First-principles data

[DFT (LDA)] tetragonal Pb₂TiNbO₆ [P4/mmm] (remark: doubtful): largest spin moment on one atom = 0.000 μB
[hybrid DFT (HSE06)] VCrCl₆, free-standing 2D crystal, uniaxially strained in-plane by +1%, normal to a shortest lattice vector, remaining dimensions unchanged: largest spin moment on one atom = 2.953 μB
[LDA+U] MnPSe3 [C2/m], on the lattice of MnPS3: largest spin moment on one atom = 4.287 μB; vs measured: unstrained MnPSe3 (R-3): ordered moment = 4.74 μB (for Mn, 4.2 K, neutron powder diffraction)
[hybrid DFT (HSE06)] orthorhombic Cu₂SeSO₈ [Amm2]: largest spin moment on one atom = 0.814 μB
[HSE03] Y3TiO6 [P-62m], +2% biaxial strain in the (0001) plane: largest spin moment on one atom = 0.715 μB
[HSEsol] tetragonal VHfZrNbO₈ [I-4], external pressure of 1.5 GPa: largest spin moment on one atom = 1.848 μB
[DFT-PBEsol] KNaCr2F8 [Immm]: largest spin moment on one atom = 2.303 μB
[WC] rhombohedral CrFeO₃ [R-3], +2.4% uniaxial strain parallel to [0001]: largest spin moment on one atom = 3.696 μB